- ordered Mg2Si0.75Ge0.25 (Pm-3m, #221): LDA formation energy -0.21 eV/atom
- α-Ti (P63/mmc): GGA-PBEsol resistivity at 300 K 50.8 μΩ cm [observed: resistivity = 43 μΩ cm (295 K)]
- zinc blende ZnSe (F-43m, #216), biaxial ε∥ = +1%, (110) plane: HSE03 theoretical band gap 2.19 eV [observed: unstrained ZnSe (zincblende, F-43m): band gap = 2.7 eV (298 K)]
- ordered Zn0.25Hg0.75Se (P-43m, #215): revPBE+D3 energy of mixing from ZnSe and HgSe in the F-43m structure 3.543 meV/atom
- InB2P2As (P3m1, #156): PET-OMat-S (machine-learned potential) lowest optical phonon at the zone centre (negative if imaginary) 74.63 cm⁻¹
- wurtzite ZnS (P63mc), started as wurtzite: PET-OMAD-S (machine-learned potential) formation energy -0.83 eV/atom [observed: ZnS (β, F-43m): formation enthalpy = -203 kJ/mol]
- CsCl-type VRu: GGA-PBEsol elastic constant C44 108.2 GPa, Poisson's ratio (Hill average) 0.360, longitudinal speed of sound in a polycrystal 6.371 km/s, transverse speed of sound in a polycrystal 2.979 km/s, elastic Debye temperature 423.5 K
- Ti3Ta3Al2 (R32, #155): EAM (force field) lowest optical phonon at the zone centre (negative if imaginary) 62.01 cm⁻¹
- NaCl (Fm-3m, #225), cell parameters taken from NaBr: GGA-PBE theoretical smallest direct gap 4.606 eV [observed: unstrained NaCl (NaCl type, Fm-3m): band gap = 8.5 eV]
- α-Mg, pressure: 2 GPa: PET-OMAD-S (machine-learned potential) elastic constant C44 21.20 GPa, Poisson's ratio (Hill average) 0.278, longitudinal speed of sound in a polycrystal 6.238 km/s, transverse speed of sound in a polycrystal 3.461 km/s, elastic Debye temperature 414.1 K [observed: Mg (P63/mmc) at ambient pressure: C44 = 16.4 GPa (experimental value quoted from the AIP Handbook), Poisson's ratio = 0.28 (polycrystal, 293 K), longitudinal speed of sound = 5.77 km/s (drawn, annealed), transverse speed of sound = 3050 m/s, or 3.05 km/s (mean value); Mg (hcp, P63/mmc) at ambient pressure: Debye temperature = 400 K]
- chalcopyrite AgGaS2 (I-42d, #122): PET-OMAD-S (machine-learned potential) shear modulus (Hill average) 20.36 GPa, Young's modulus (Hill average) 55.58 GPa, elastic constant C11 88.96 GPa, elastic constant C12 64.01 GPa, elastic constant C13 58.11 GPa, elastic constant C33 80.45 GPa [observed: shear modulus = 19 GPa, Young's modulus = 52 GPa, C11 = 86.5 GPa (chalcopyrite), C12 = 58.4 GPa (tetragonal, single crystal, 298 K), C13 = 59.2 GPa (chalcopyrite, Brillouin scattering), C33 = 75.8 GPa (tetragonal, single crystal, 298 K)]
- HfTaNbN3 (I4mm, #107): r²SCAN+SOC density of states within about 0.2 eV of the Fermi level 0.315 states/eV per atom